Simulation summary

compound	symmetry	case	observed	method	remark	result
Ti3MoPt (001) surface	Cmcm	6.6 Å film	-	HSE06	-	work function 4.54 eV
In5N2AsSb2 (010) surface	Cm	8.0 Å film	-	N12	-	ionization energy 4.52 eV
SnGe11	P1	-	-	r2SCAN	-	density of states within about 0.4 eV of the Fermi level 0.029 states/eV per atom
MnTiO3	Pnma	-	MnTiO3 (R-3): volume 10.89 Å³/atom (diffraction)	r2SCAN	not the ground state	volume 10.3 Å³/atom
RaCd2P2	P-3m1	Ge_P, 1 in 12	-	LDA	doubtful: the moment doesn't fit the electron count, so bands are partly filled on this k-mesh	calculated gap between filled and empty levels 0.000 eV
Ti8ZnSb2	C2/m	(100) surface, 13.5 Å film	-	HSE06	doubtful: it includes the strain energy of another functional's geometry	surface energy 1.38 J/m2
Ni4Au2Sn7	-	(001) film, about 8 Å thick (on the ordered crystal's own axes), with Pb for the outermost Sn	-	PBEsol	-	calculated band gap 0.00 eV
RuAl12 (001) surface	Im-3	3.7 Å film	-	HSE06	-	calculated band gap 0.00 eV